Computed values

PaCoGe [Pnma] was studied in r2SCAN, where its bulk modulus equals 119 GPa.

NiV$_{2}$O$_{6}$ [#15] was studied in r2SCAN+U (remark: the magnetic order is undecided), where its highest magnetic moment on any atom equals 1.70 μ_B, its J$_{s}$ equals 0.20 T and its energy by which FM order is favored over the best competing order equals 0.0 meV per magnetic atom.

MgGa$_{6}$Al$_{5}$Nb$_{3}$O$_{24}$ [#8] was studied in r2SCAN, where its modulus of rigidity (G) equals 86 GPa and its Young modulus equals 221 GPa.

Ba2GeAs2P2 [I212121] (temperature: 300) was studied in Boltzmann equation in r2SCAN, where its BTE-calculated mean phonon thermal conductivity κ$_{ph}$ at room temperature using the r²SCAN functional equals 1.29 W/(m·K), its lowest directional κ$_{L}$ at room temperature (r2SCAN, phonon BTE) equals 1.05 W/(m·K), its max/min LTC anisotropy at room temperature (DFT-r2SCAN + BTE) equals 1.55, its average relative linewidth ⟨Γ/ω⟩ at room temperature from the r2SCAN phonon Boltzmann equation equals 2.44 % and its relative coherence contribution to the lattice thermal conductivity at room temperature (BTE, r2SCAN) equals 12.79 %.

Within r2SCAN, Ba$_{6}$IrAu [#5] is found to have a λ$_{ep}$⟨(ħω)²⟩ of 6 meV² and a logarithmic moment ω$_{log}$ of the Eliashberg spectral function at the r2SCAN level of 5.4 meV.

Ga$_{2}$TiO$_{5}$ [#62] was studied in HSE06, where its calculated E$_{g}$ equals 4.34 eV.

CaGdTiMoO6 [P21] was studied in derived from displacements and Berry phases for the dielectric response (r2SCAN+U), where its average frequency ω$_{avg}$ of the polar lattice vibrations equals 170 cm-1.

Ge$_{2}$SeS [#166] was studied in HSE06, where its calculated min. direct gap equals 0.13 eV and its D$_{calc}$ equals 5.09 g cm⁻³. When Ge2SeS (alloy, Pnma) is measured, the smallest direct gap is 1.38 eV (polarised absorption and photoreflectance).

The (321) surface of Ti$_{5}$SnTe$_{2}$ [#140] was studied in r2SCAN+rVV10, where its vacuum work function equals 4.11 eV.

The (101) surface of Be$_{3}$GeSiON$_{4}$ [#44] was studied in r2SCAN (remark: may be polar), where its surface energy equals 2.47 J m-2.

Within r2SCAN, Pb$_{4}$Bi$_{2}$Te [#166] (remark: only rough, in a semimetal) is found to have a ratio of the second-largest to the largest principal plasma energy of 1.

LiCa$_{2}$NiN$_{2}$ [#47] was studied in r2SCAN, where its bulk modulus equals 89 GPa.

Ag$_{6}$SiO$_{4}$(SO$_{4}$) [#141] was studied in the Bethe-Salpeter equation for an X-ray absorption spectrum (on r2SCAN's bands) (remark: at one of O's 2 sites), where its X-ray absorption cross section at the first maximum of the oxygen K edge from the Bethe–Salpeter equation equals 0.89 Mb.

Within r2SCAN+rVV10, Mg2ScS3 [P-3m1] is found to have a lowest plasma energy E$_{p}$ over electric-field directions of 1.19 eV, a ratio of the second-largest to the largest principal plasma energy of 1, a flat-surface solar absorptance of 69 %, a daylight transmittance at a film thickness of 10 nm of 89 %, a localised surface plasmon Q factor (−ε$_{1}$/ε$_{2}$) for 1550 nm light of 4.67 and a reflectance (1550 nm) of 67 %.

NaGa$_{3}$SnP$_{4}$ [#156] (temperature: 300) was studied in r2SCAN+rVV10, where its κ$_{L}$,c(300 K) from DFT (r2SCAN) + phonon BTE equals 1.81 W/(m·K).

V$_{7}$Fe$_{17}$Ga$_{4}$Al$_{4}$ [#107] was studied in r2SCAN, where its average volume per atom equals 12.2 A^3/atom.